{"compound": "Rh₃Nb₂V", "space_group": "P4/mmm", "method": "SevenNet-l3i5 (machine-learned potential)", "mean atomic volume [Å^3/atom]": 15.3}
{"compound": "In₂B₃As₂Sb₃", "space_group": "Imm2", "method": "r2SCAN", "mean atomic volume [Å^3/atom]": 22.0}
{"compound": "Hf3Ni6Zn2Ga", "space_group": "Immm", "method": "HSEsol", "mean atomic volume [Å^3/atom]": 13.4}
{"compound": "InSe", "space_group": "Pnnm", "method": "LDA", "remark": "doubtful: it relaxed to a cell whose proportions differ from the given one's by over 8%", "mean atomic volume [Å^3/atom]": 24.8}
{"compound": "Sn₂Cu₅In", "space_group": "Amm2", "method": "MACE-MPA-0 (machine-learned potential)", "mean atomic volume [Å^3/atom]": 16.6}
{"compound": "InIrLi₂", "space_group": "F4̄3m", "experimental value": "InIrLi2 (Fm-3m): volume 17.01 Å³/atom (diffraction)", "method": "r2SCAN", "mean atomic volume [Å^3/atom]": 15.4}
{"compound": "HgZn4STe4", "space_group": "R3m", "method": "Stillinger-Weber (force field)", "mean atomic volume [Å^3/atom]": 27.3}
{"compound": "2H-TaS₂", "space_group": "P6₃/mmc", "system": "+3% uniaxial strain along [11-20]", "experimental value": "unstrained TaS2 (P63/mmc): volume 19.18 Å³/atom (diffraction)", "method": "HSE06+D3(BJ)", "mean atomic volume [Å^3/atom]": 18.3}
{"compound": "CoPt₂Ni", "space_group": "P4/mmm", "method": "HSE12", "mean atomic volume [Å^3/atom]": 13.8}
{"compound": "GaInScN₃", "space_group": "P3m1", "method": "MACE-MPA-0 (machine-learned potential)", "mean atomic volume [Å^3/atom]": 11.3}
{"compound": "HfAlYN₂", "space_group": "C2/m", "method": "HSE06+D3(BJ)", "mean atomic volume [Å^3/atom]": 13.4}
{"compound": "ReSSe", "space_group": "C2/m", "method": "r2SCAN+rVV10", "mean atomic volume [Å^3/atom]": 18.5}